| Crystal | Symmetry | Theory | Average volume per atom [Å³/atom] | experiment |
|---|---|---|---|---|
| C8H5ClN2O6 | P-1 | rVV10 | 11.0 | volume 11.34 Å³/atom (93 K, diffraction) |